CdSn5O6 (Cm)
functional: HSE06@PBE
computed electronic band gap: 1.0 eV

IrMoO5 (Amm2), +3.6% biaxial strain parallel to (001)
functional: PBEsol
density of states within about 0.2 eV of the Fermi energy: 0.330 states/eV per atom
energy relative to the unstrained structure: 51.13 meV/atom
mean biaxial stress (tension positive): 16.75 GPa

HfNiSi2 (Pmn21), +0.5% biaxial strain parallel to (001)
functional: CHGNet 0.3.0 (machine-learned potential)
energy relative to the unstrained structure: 0.431 meV/atom
mean biaxial stress (tension positive): 0.879 GPa

manganese selenide (Pmc21), -3% [100] uniaxial strain
functional: revPBE
total magnetic moment per atom: 0.0 μB per atom

O3-type sodium chromite, -2% [1-100] uniaxial strain
functional: PBEsol
remark: not the ground state
highest spin moment of any atom: 2.821 μB
energy relative to the unstrained structure: 3.495 meV/atom
stress along the uniaxial loading direction (positive for tension): -5.441 GPa

Sn2CSi (P3m1)
functional: PET-MAD-S 1.6 (machine-learned potential)
E_f: 0.7 eV/atom

Fe3Co2Mn (P-3m1)
functional: LAK
density of states within about 0.2 eV of the Fermi energy: 0.548 states/eV per atom
spin polarisation near the Fermi level: -60.25 %
highest spin moment of any atom: 2.997 μB

fcc copper
functional: PBEsol
vt (polycrystal): 2.547 km s⁻¹
θD^el: 379.1 K
expt.: transverse speed of sound = 2325 m/s (298 K, annealed), Debye temperature = 345 K (calorimetric)

WGa3 (I4/mmm)
functional: LDA
computed electronic band gap: 0.0 eV

PbCaRu2O6 (I-42m), under uniaxial strain of -3% in the [100] direction, other dimensions fixed
functional: PBE
density of states within about 0.2 eV of the Fermi energy: 0.548 states/eV per atom
spin polarisation near the Fermi level: -37.71 %
highest spin moment of any atom: 0.891 μB
energy relative to the unstrained structure: 8.647 meV/atom
stress along the uniaxial loading direction (positive for tension): -7.511 GPa

Pb2Zr7O16 (R-3)
functional: MACE-MPA-0 (machine-learned potential)
V/N: 13 Å^3/atom

CsO3Cl (Pmn21), +1.5% biaxial strain parallel to (100)
functional: LDA
V/N: 17 Å^3/atom
expt.: unstrained CsO3Cl (R3m): volume = 19.67 Å³/atom (298 K, diffraction)